crystal	symmetry	case	theory	remark	result	expt.
BiTaS2	P-6m2	wavelength: 633, thickness: 10	r²SCAN+rVV10	-	reflectance R at λ = 633 nm 46 %; −ε′/ε″ (633 nm) 0.17; CIE 1976 lightness (L*) 70; color coordinate a* 5; yellowness (b*) 1; C* 5	-
HgBi2P2	C2/m	-	r²SCAN+rVV10	-	average volume per atom 27 Å3/atom	-
SbTeI	C2/m	-	r²SCAN+D4 with independent particles and r²SCAN+D4's gap, where absorption reaches 1 per μm	by direct transitions alone, 0.46 eV above the indirect gap	E(α = 1 μm⁻¹) 1.42 eV	-
HgBr2	R-3m	-	r²SCAN	-	average volume per atom 34 Å3/atom	HgBr2 (Cmc21): volume 32.73 Å³/atom (diffraction)
Li5ReO6	C2/m	-	r²SCAN	-	average volume per atom 9 Å3/atom	volume 8.70 Å³/atom (diffraction)
Hf2Rh	I4/mcm	-	r²SCAN+rVV10	-	average volume per atom 19 Å3/atom	-
NaBaCoH6	F-43m	-	GGA-PBEsol	-	calculated minimum vertical gap between the valence and conduction bands 1.89 eV	-
AgCu2SbTe4	I-42m	-	r²SCAN	-	net magnetization 0.0 μ_B/atom	-
CrSeBr	Pmmn	-	r²SCAN+rVV10	-	average volume per atom 24 Å3/atom	-
ZnIn2Te4	P-42m	-	r²SCAN+rVV10	-	average volume per atom 33 Å3/atom	-
Nb2Ni3Ge	P6_3/mmc	element: Ni	r²SCAN, with a core hole	-	mean Ni 2p3/2 BE (with core hole) 852.66 eV; maximum Ni 2p3/2 BE difference between sites 0.00 eV	-
PbHgO2	Pnma	-	r²SCAN+rVV10	-	theoretical density 9.96 g/cc; formation energy ΔE_cp relative to the most competing phases 30 meV atom⁻¹; cohesion energy 3.22 eV per atom	-
KTaOBr4	C2	-	HSE06+D3	-	net magnetization 0.0 μ_B/atom	-
Tl3Bi3Te2Se4	P-3m1	-	r²SCAN	-	calculated band gap E_g 0.4 eV	-
SrBi	P63/mmc	compare: mixture	RPBE against the same mixture	-	RPBE energy relative to the mixture of competing phases -6 meV atom⁻¹	-
calcite-type AlBO3	-	-	r²SCAN+rVV10	-	min. optical phonon freq. 326 cm^-1; highest zone-centre vibrational frequency including the LO shift 1457 cm^-1; summed width of the hyperbolic frequency windows 587 cm^-1; lowest IR-active phonon frequency 341 cm^-1	-